Computed values

Within HSE06 hybrid DFT, rhombohedral SnSi4 (space group R-3m) is found to have a theoretical least direct gap of 0.74 eV.
Within HSE06 hybrid DFT, fergusonite praseodymium niobate (remark: 4f levels left out) is found to have a theoretical least direct gap of 5.43 eV.
hexagonal KGeSb (space group P6_3mc) was studied in HSE06 hybrid DFT, where its theoretical least direct gap equals 0.83 eV.
Within r2SCAN+rVV10, tetragonal ZnTe (zinc telluride) (space group P4/nmm) is found to have a theoretical least direct gap of 0.78 eV. In the lab, ZnTe (F-43m) shows a band gap of 2.26 eV (bulk).
orthorhombic Ag2SiS3 (space group Cmc2_1) was studied in HSE06 hybrid DFT, where its theoretical least direct gap equals 2.82 eV and its theoretical band gap with spin-orbit coupling equals 2.31 eV.
Within HSE06 hybrid DFT, orthorhombic NaMgScTeSe2 (space group Imm2) is found to have a theoretical least direct gap of 1.49 eV.
monoclinic BaCu2O4 (space group C2/m) was studied in r2SCAN+U, where its theoretical least direct gap equals 1.76 eV.
Within HSEsol, orthorhombic CdSiAs2 (cadmium silicon arsenide) (space group Pna2_1) is found to have a theoretical least direct gap of 1.66 eV and a density of 5.15 g/cm³. Experiment gives CdSiAs2 (I-42d) a band gap of 1.6 eV. Experiment gives CdSiAs2 (chalcopyrite, I-42d) a density of 5.12 g/cm³ (X-ray density, X-ray diffraction).